Simulation summary

PBE+D3(BJ) predicts that the zinc cadmium oxide ZnCd3O4 (Pm-3m) (remark: doubtful) has a density of states within about 0.4 eV of the Fermi energy of 0.049 states/eV per atom.

LAK gives neutral B on the P site (B_P) in B3 N1 P2 (Imm2) (30-atom cell) (remark: doubtful) a calculated largest eigenvalue gap in the neighborhood of the Fermi level of 0.573 eV.

DFT (LDA) gives xenotime YPO4 (I41/amd) a calculated largest eigenvalue gap in the neighborhood of the Fermi level of 5.795 eV and a calculated HOMO-LUMO gap of 5.795 eV. When it is measured, the optical gap is 8.55 eV (powder, 7 K, exciton peak in VUV luminescence excitation spectrum).

PET-OMat-S (machine-learned potential) gives a substitutional Cd impurity at the Al site (Cd_Al) (next to 2 As and 2 Sb) in Al3 As2 Ga3 Sb4 (P1) (1 in 6) a ΔE_sub of 0.53 eV.

vdW-DF-cx predicts that 3R-MoS2 (R3m) (remark: doubtful: it includes the strain energy of another functional's geometry) has an E_f of -1.07 eV atom⁻¹. In experiments on MoS2 (P63/mmc), the formation enthalpy is -65.8 kcal/mol (298 K).

PET-MAD-S 1.6 (machine-learned potential) gives Ir2Se3 (Pbcn) an E_f of -0.32 eV atom⁻¹.

PET-MAD-S 1.6 (machine-learned potential) gives neutral Zr on the Hf site (Zr_Hf) in hafnium zirconium carbide HfZrC2 (P4/mmm) (32-atom cell, from the pure elements) a defect formation energy of 0.14 eV.

RPBE predicts that the (001) surface of rock-salt LaTe (Fm-3m) (19.5 Å film) (remark: doubtful: it includes the strain energy of another functional's geometry) has a surface energy per unit area of 0.24 J/m².

hybrid DFT (HSE06) gives a film with its surfaces parallel to the (110) planes of aluminum antimonide AlSb (about 13 Å thick) a VBM depth below vacuum of 5.26 eV.

BLYP predicts that a substitutional Rb impurity at the Cs site (Rb_Cs) in cesium silver fluoride CsAgF3 (I4/mcm) (1 in 6) (remark: doubtful: it includes the strain energy of another functional's geometry) has a ΔE_sub of 0.11 eV.

HSE06@PBE gives the (110) surface of stishovite (SiO2) (P42/mnm) (14.8 Å film) a calculated bandgap energy of 5.86 eV. Experiment gives bulk SiO2 (P42/mnm) an optical gap of 8.75 eV (single crystal, 290 K, optical absorption threshold).

hybrid DFT (HSE06) gives neutral Br on the As site (site 2 of 2) in Cu6As2P3Br3 (R3) (28-atom cell) a calculated largest eigenvalue gap in the neighborhood of the Fermi level of 1.154 eV and a calculated HOMO-LUMO gap of 0.130 eV.

DFT (LDA) predicts that neutral interstitial Li (Li_i) in 2H graphite (C) (48-atom cell, from the pure elements) (remark: doubtful) has a defect formation energy of -0.22 eV.

DFT-PBEsol predicts that a neutral lattice vacancy (Vac_Al) (site 1 of 2) in dhcp Al (48-atom cell) (remark: doubtful) has a density of states within about 0.4 eV of the Fermi energy of 0.424 states/eV per atom.

DFT (LDA) gives a 2D sheet of zirconium tin selenide ZrSnSe4 (C2/m) (1 layer) an electron work function of 5.97 eV.

DFT-PBE predicts that a neutral Ni vacancy defect (Vac_Ni) in nickel boride Ni2B (I4/mcm) (24-atom cell, B-rich) (remark: doubtful: it includes the strain energy of another functional's geometry) has a defect formation energy of 0.92 eV.

WC gives the (110) surface of B2 CoFe (Pm-3m) (10.0 Å film) a density of states within about 0.2 eV of the Fermi energy of 0.631 states/eV per atom, a spin polarization near the Fermi level of -50.76 % and a maximum site-projected spin moment of 2.899 μ_B.

DFT (LDA) predicts that intermetallic Co2NiFe (P4/mmm) has a density of states within about 0.4 eV of the Fermi energy of 0.950 states/eV per atom, a spin polarization near the Fermi level of -62.14 % and a maximum site-projected spin moment of 2.795 μ_B.

HSE06@PBE gives a neutral native Si interstitial (Si_i) in N2 O1 Si2 (Cmc21) (40-atom cell) a calculated largest eigenvalue gap in the neighborhood of the Fermi level of 3.389 eV and a calculated HOMO-LUMO gap of 3.389 eV.

DFT (r2SCAN) predicts that the (010) surface plane of magnesium zinc oxide MgZnO2 (C2/m) (4.5 Å film) has a VBM depth below vacuum of 4.54 eV.

MACE-MPA-0 (machine-learned potential) predicts that B8AsP3Sb4 (I-4m2) has a Voigt–Reuss–Hill shear modulus of 48.85 GPa, a VRH-averaged elastic modulus E of 130.4 GPa, an ω_max(Γ) of the simulation cell of 506.6 cm-1, an energy of mixing ΔE_mix (reference states: B2AsSb and B2PSb, both in space group P-4m2) of -2.518 meV per atom, a ν_H of 0.335 and an estimated Vickers hardness (empirical correlation) of 7.376 GPa.

DFT (LDA) gives Hf substituting for Ta in Ta3Pb (Pm-3n) (1 in 24) (remark: doubtful) a density of states within about 0.4 eV of the Fermi energy of 0.931 states/eV per atom.

DFT (LDA) gives the (11-20) surface plane of C1 Ge1 Si2 (P3m1) (3.4 Å film) a mean nearest-neighbour distance of 1.974 Å, a film thickness t from the outermost nuclear positions of 2.855 Å and a shortest interatomic distance d_min of 1.748 Å.

DFT-PBEsol gives a 2D sheet of S1 Sn1 Te1 (remark: doubtful) a density of states within about 0.4 eV of the Fermi energy of 0.368 states/eV per atom.

DFT-PBEsol predicts that the (100) surface plane of hafnium zirconium oxide HfZrO4 (Pmmn) (5.4 Å film) has a VBM depth below vacuum of 4.70 eV.

rev-vdW-DF2 gives a 2D sheet of MoO3-II (2 layers) an E_vac − E_CBM of 6.99 eV. Measurements on MoO3 (Pnma) find an electron affinity of 6.4 eV.

PET-MAD-S 1.6 (machine-learned potential) predicts that the (111) surface of FeIr3 (Pm-3m) (4.3 Å film) has a surface energy per unit area of 2.54 J/m².

HSE06@PBE predicts that the (11-20) surface of LiNbO2 (P63/mmc) (7.2 Å film) has a calculated lowest direct bandgap of 0.824 eV.

DFT-PBEsol predicts that a (100) film of Pt2GeSi (about 7 Å thick ({110} on the underlying tetragonal axes), with Zr for the outermost Ge) has a mean nearest-neighbour distance of 2.474 Å, a thickness excluding van der Waals radii of 6.132 Å and a d_NN between a substituted site and the rest of the film of 2.531 Å.

DFT (LDA) gives Cd3 S1 Se2 Te1 Zn1 (Cm) a crystal density of 5.682 g/cm³, a mean nearest-neighbour distance of 2.467 Å, an a of 8.418 Å, a b lattice parameter of 8.400 Å, a c lattice constant of 5.953 Å and a lattice parameter β (conventional cell) of 90.61 degrees.

rev-vdW-DF2 predicts that the (100) surface plane of ordoñezite (ZnSb2O6) (4.7 Å film) (remark: doubtful: it includes the strain energy of another functional's geometry) has a surface energy per unit area of 1.15 J/m².

HSE06@PBE predicts that the (010) surface of Ga5AlAs6 (Cm) (12.2 Å film) has a calculated bandgap energy of 1.57 eV.